Calculated properties

Crystal  Symmetry  System  Functional  Remark  Result  lab value
ordered W0.5Mo0.5Te2  P-6m2  +1.5% biaxial strain parallel to (0001), zero out-of-plane strain  rev-vdW-DF2  -  harmonic average of the effective mass of holes over crystal directions 1.277 m₀; average of the two in-plane principal stresses (tension taken as positive) 2.233 GPa  -
CdMgSSe  Pmm2  -  DFT (PBE)  -  heat of formation -0.97 eV per atom  -
GeSb2SeTe3  -  atomically thin sheet, both in-plane lattice constants changed by -1.2%  DFT (PBEsol)  -  me* 0.10 m₀  -
Na2SnMoO6  R-3  -  r2SCAN meta-GGA  doubtful  me* 1.13 m₀  -
HfSnSSe3  P3m1  +2% biaxial strain in the (0001) plane  MACE-MPA-0+D3(BJ) (machine-learned potential)  -  total energy per atom referenced to zero strain 7.647 meV per atom; average of the two in-plane principal stresses (tension taken as positive) 2.382 GPa  -
Ti4TeS3  P-6m2  -  DFT (PBEsol)  -  electronic DOS in a window of about ±0.2 eV centered on the Fermi energy 0.621 states/eV per atom  -
Nb2ZrO6  Immm  -1.5% biaxial strain in the (001) plane  DFT (PBE)  -  maximum first-shell bond length around oxygen 2.551 angstrom; strain perpendicular to the (001) plane 1.593 %  -
BN  F-43m  -1.5% uniaxial strain along [111]  r2SCAN meta-GGA  -  volume per atom 5.8 Å^3/atom  unstrained BN (F-43m): volume = 5.91 Å³/atom (diffraction)
ZrMoCN  P3m1  uniaxially strained by -3% along [0001]  PET-MAD-S 1.6 (machine-learned potential)  -  volume per atom 11.6 Å^3/atom  -
Cd2SiMoO7  Cm  -  DFT (PBEsol)  -  arithmetic mean of the Voigt and Reuss shear moduli 31.99 GPa; Young's modulus (Voigt–Reuss–Hill average) 86.48 GPa; isotropic Poisson ratio (VRH) 0.352; longitudinal wave speed cL in a polycrystal 5.253 km s⁻¹; polycrystalline shear wave velocity 2.513 km s⁻¹  -
Cs2HgTe2  Pbam  -  DFT (PBE)  -  calculated lowest direct band-gap energy E_dir 1.861 eV  -
TiSnS2Se2  -  sheet  HSE06 hybrid DFT  doubtful: this k-mesh is coarse for a metal  WF 5.80 eV  -
SrCa6Si  P4/mmm  -  DFT (PBE)  doubtful: the k-mesh, or the interpolation on it, may be too coarse  electronic DOS in a window of about ±0.2 eV centered on the Fermi energy 0.819 states/eV per atom  -
CoCu3  Cmmm  -  DFT (PBEsol)  -  volume per atom 11.2 Å^3/atom  -
ordered Ge0.25Si0.75  R3m  -  revPBE  -  calculated band gap 0.58 eV  -
Mg2ZnSn2  P2/c  -  rev-vdW-DF2  doubtful  electronic DOS in a window of about ±0.2 eV centered on the Fermi energy 0.372 states/eV per atom  -